Calculated properties

Si4C3Ge [I-42m], +0.8% uniaxial strain along [001]
functional: HSE06
computed minimum direct band gap: 0.877 eV

Cd2SnSiAs4 [I-42m], +3.6% uniaxial strain along [100], other dimensions held
functional: MACE-MPA-0 (machine-learned potential)
E_strained − E_unstrained: 6.790 meV per atom
applied uniaxial stress (σ > 0 for tension): 2.180 GPa

BaHfIrAl [F-43m]
functional: PBEsol
cell volume per atom: 19.8 A^3/atom

ZnGeN2 [#166]
functional: r2SCAN
unit cell dimension a: 2.957 Å
length of lattice vector c: 15.09 Å
crystal density: 7.236 g/cc
average nearest-neighbor distance ⟨dNN⟩: 2.078 Å
minimum first-shell coordination distance d_min of Ge: 2.031 Å
longest Ge bond length in the first coordination shell: 2.031 Å

Al2Sc6NO [#225]
functional: r2SCAN
cell volume per atom: 16.9 A^3/atom

Sn2GePb5 [#160]
functional: r2SCAN
formation enthalpy: 0.18 eV per atom

Mg-Ti-Rh-Ga compound MgTiRhGa [#216]
functional: HSE06
cell volume per atom: 14.8 A^3/atom

barium aluminum gallium oxide Ba6AlGaO10 [#121]
functional: MACE-MPA-0 (machine-learned potential)
aggregate shear-wave velocity VS: 1.855 km/s
Debye temperature (elastic): 237.8 K

AlIn3Sb3As [#25]
functional: PBEsol
Hill shear modulus: 22.64 GPa
VRH-averaged elastic modulus E: 58.61 GPa
Poisson's ratio (Voigt–Reuss–Hill average): 0.295
empirically estimated Vickers hardness: 3.418 GPa
vL (polycrystal): 3.809 km/s
aggregate shear-wave velocity VS: 2.055 km/s

magnesium zinc oxide Mg5Zn2O7 [#139]
functional: r2SCAN
unit cell dimension a: 2.986 Å
length of lattice vector c: 29.52 Å
crystal density: 4.596 g/cc
average nearest-neighbor distance ⟨dNN⟩: 2.099 Å
minimum first-shell coordination distance d_min of Zn: 2.112 Å
longest Zn bond length in the first coordination shell: 2.133 Å

SiO2 [#72]
functional: LDA
computed minimum direct band gap: 5.686 eV
lab value: SiO2 (P42/mnm): optical gap = 8.75 eV (single crystal, 290 K, optical absorption threshold)

copper cadmium gallium sulfide CuCdGaS3 [#8]
functional: PBEsol
remark: without LO-TO splitting
highest optical phonon frequency at Γ: 366 cm-1

strontium cadmium mercury arsenide Sr4CdHgAs4 [#8]
functional: PBEsol
incompressibility: 43 GPa

GaCuSTe [#164]
functional: LDA
cell volume per atom: 21.5 A^3/atom

Ga5PAs4 [I-4]
functional: PBEsol
remark: without LO-TO splitting
highest optical phonon frequency at Γ: 349 cm-1

strontium zinc oxide Sr2ZnO3 [#62], +2% equibiaxial strain in (100), other strain components zero
functional: PBEsol
lowest Γ-point phonon frequency excluding acoustic modes (imaginary reported as negative): 55.71 cm-1
mean electronic dielectric constant ε∞: 4.166
polarization-averaged long-wavelength refractive index: 2.041

cadmium zinc mercury telluride Cd2ZnHgTe4 [#6]
functional: HSE06
crystal density: 6.166 g/cc
average nearest-neighbor distance ⟨dNN⟩: 2.756 Å
unit cell dimension a: 7.486 Å
unit-cell edge length b: 4.560 Å
length of lattice vector c: 7.900 Å
conventional unit cell angle β: 90.02 °

GeZr2C3 [#156]
functional: r2SCAN-L
remark: doubtful
CBM effective mass: 0.61 m_e

Sc-Au-Ag-Ga compound ScAu2AgGa2 [#164]
functional: AM05
average DOS within approximately ±0.2 eV of the Fermi level: 0.473 states/eV per atom

sodium strontium lithium chloride NaSr2LiCl6 [#146]
functional: r2SCAN
crystal density: 2.589 g/cc
average nearest-neighbor distance ⟨dNN⟩: 2.688 Å
unit cell dimension a: 7.046 Å
length of lattice vector c: 18.70 Å
⟨d⟩ from the Li site to its 6 NNs: 2.643 Å

zinc-blende AlP [F-43m], -3% biaxial strain in the (111) plane
functional: r2SCAN
lowest Γ-point phonon frequency excluding acoustic modes (imaginary reported as negative): 457.6 cm-1
mean electronic dielectric constant ε∞: 7.338
lattice thermal conductivity at 300 K, averaged over x, y and z: 108.2 W m-1 K-1
κph(300 K) perpendicular to the c axis: 107.9 W m-1 K-1
lattice thermal conductivity κL along c at 300 K: 108.7 W m-1 K-1
directionally averaged lattice thermal conductivity at 300 K without isotope scattering: 108.2 W m-1 K-1
lab value: unstrained AlP (F-43m): electronic permittivity = 7.54, thermal conductivity = 0.9 W/(cm K) (300 K); unstrained AlP (sphalerite, F-43m): thermal conductivity = 92 W/(m K) (300 K); unstrained AlP (zincblende, F-43m): thermal conductivity = 90 W/(m K) (298 K)

KNaLiAs [R3m]
functional: OFR2
cell volume per atom: 27.3 A^3/atom

barium lanthanum sulfide Ba2LaS3 [#164]
functional: PBEsol
remark: without LO-TO splitting
highest optical phonon frequency at Γ: 234 cm-1

Sr2GeO4 [#139]
functional: r2SCAN+D3(BJ)-ATM
remark: without LO-TO splitting
highest optical phonon frequency at Γ: 624 cm-1

barium indium oxide Ba3In4O9 [#155]
functional: r2SCAN
CBM effective mass: 0.27 m_e

γ-CuTi
functional: LDA
average DOS within approximately ±0.2 eV of the Fermi level: 0.575 states/eV per atom
Fermi-surface average of vF: 4.166 10⁵ m/s

platinum germanide PtGe [#198]
functional: LDA
cell volume per atom: 15.7 A^3/atom
lab value: PtGe (Pnma): volume = 16.08 Å³/atom (diffraction)

AlIn5N4As2 [#156]
functional: LDA
average DOS within approximately ±0.4 eV of the Fermi level: 0.169 states/eV per atom

Ba-Pt compound BaPt3 [#166]
functional: PBEsol
Hill shear modulus: 35.47 GPa
VRH-averaged elastic modulus E: 93.76 GPa
C11: 281.1 GPa
C12: 82.87 GPa
C13: 4.30 GPa
C33: 130.2 GPa

Pb3Si2C3 [#42]
functional: PET-OMat-S (machine-learned potential)
remark: without LO-TO splitting
highest optical phonon frequency at Γ: 881 cm-1

CdPbSTe [Pmm2]
functional: r2SCAN0
cell volume per atom: 30.1 A^3/atom

Sr-Zn-In compound SrZn2In [#216]
functional: LDA
average DOS within approximately ±0.2 eV of the Fermi level: 0.333 states/eV per atom
C11: 66.60 GPa
C12: 40.54 GPa
C44: -23.70 GPa